DFT-r2SCAN predicts that Li4Pd3O8 (R-3m) has a magnetic moment per atom of 0.00 μB per atom.

PET-OMat, by classical dynamics at 300 K predicts that InIr₃Np₂ (P6₃/mmc) (temperature: 1600) has a linear thermal expansion coefficient at 300 K from molecular dynamics with a universal interatomic potential of 12.6 10⁻⁶/K.

LAK predicts that MgCa₂P₂ (Ibam) has a magnetic moment per atom of 0.00 μB per atom.

DFT-r2SCAN predicts that Lu3Zn11 (Immm) has a volume of 16.7 Å3/atom.

DFT-PBE predicts that Zn2SiS4 (I-42m) has a ρ of 3.20 g/cm3 and a cohesive energy of 3.46 eV atom⁻¹.

DFT-PBE gives CsBi (P212121) a volume of 53.7 Å3/atom.

DFT-r2SCAN predicts that Ti3PbH3 (Pm-3n) has a magnetic moment per atom of 0.00 μB per atom.

DFT-HSE06 gives LuLaSe₃ (Cmcm) a theoretical band-gap energy of 1.16 eV.

DFT-r2SCAN gives CdIr₂Ba₂ (Immm) a volume of 26.4 Å3/atom.

r2SCAN+rVV10 predicts that HgIn2SeS3 (P1) has a volume of 26.2 Å3/atom.

r2SCAN+rVV10 predicts that TlCrS2 (R3m) has a heat of formation of -0.85 eV atom⁻¹.

DFT-r2SCAN predicts that Nb₂AcYO₈ (I-4) has a heat of formation of -3.41 eV atom⁻¹.

DFT-r2SCAN gives NiCs₂As₂ (P2₁/c) a magnetic moment per atom of 0.06 μB per atom.

DFT-r2SCAN predicts that FeLi₄N₂ (Immm) has a magnetic moment per atom of 0.36 μB per atom.

In experiments on ThBC (P4122), the density is 9.47 g/cm³ (from unit cell). DFT-r2SCAN predicts that ThBC (C2/m) has a ρ of 9.25 g/cm3, an energy above the lowest-energy combination of other phases of 6 meV per atom, a cohesive energy of 7.16 eV atom⁻¹ and a DOS(EF) of 0.35 per eV per atom.

DFT-r2SCAN predicts that Ga₄LuYb (Pmmn) has a heat of formation of -0.63 eV atom⁻¹.

r2SCAN+U predicts that Ta₂Ti₇MnO₂₀ (Cmmm) has a volume of 10.8 Å3/atom.

DFT-PBE predicts that CaCsSb (P4/nmm) has a volume of 44.2 Å3/atom.

r2SCAN+rVV10 gives CaSi₅P₅F₂ (R3m) a theoretical band-gap energy of 0.52 eV.

DFT-r2SCAN gives LiAg (C2/m) a theoretical band-gap energy of 0.00 eV.

G0W0 with spin-orbit coupling predicts that IrP3H6 (R32) has a theoretical band-gap energy of 3.60 eV.

DFT-PBE predicts that MnVB₈ (P2₁2₁2) has a ρ of 4.28 g/cm3, an energy above the lowest-energy combination of other phases of 46 meV per atom, a cohesive energy of 6.25 eV atom⁻¹ and a DOS(EF) of 0.20 per eV per atom.

DFT-PBE predicts that Ti₂H₃ (P-4m2) has a magnetic moment per atom of 0.00 μB per atom.

DFT-r2SCAN predicts that a Mn₃SbN(111) slab (P-4m2) has a surface formation energy of 0.98 J m⁻².

DFT-r2SCAN predicts that NiAs-type TiAs (P6₃/mmc) has a volume of 17.6 Å3/atom.

DFT-HSE06 predicts that AuF₂ (C2/m) has a theoretical minimum direct band gap of 2.35 eV and a ρ of 6.82 g/cm3.

In the lab, EuI2 (P21/c) shows a volume of 41.04 Å³/atom (diffraction). r2SCAN+rVV10 predicts that monoclinic EuI₂ has a volume of 39.8 Å3/atom.

DFT-r2SCAN predicts that TaFe₂CuO₆ (R3) has a theoretical minimum direct band gap of 0.53 eV.

DFT-r2SCAN gives Mn₂Ca₃Tl₄S₇ (P3m1) a highest magnetic moment on any atom of 4.06 μB, a μ_0M_s of 0.00 T and a FM stabilisation energy against the most favourable competing order of -260 meV per magnetic atom.

DFT-r2SCAN predicts that ThFeSi (P4/nmm) has a heat of formation of -0.51 eV atom⁻¹.

DFT-r2SCAN predicts that ThSi2-type GdSi₂ has a highest magnetic moment on any atom of 7.08 μB, a μ_0M_s of 0.00 T, an absolute spin polarisation at the Fermi level of 0.0 % and a FM stabilisation energy against the most favourable competing order of -31 meV per magnetic atom.

DFT-PBE predicts that OsK₂O₂Cl₄ (I4/mmm) has a magnetic moment per atom of 0.00 μB per atom.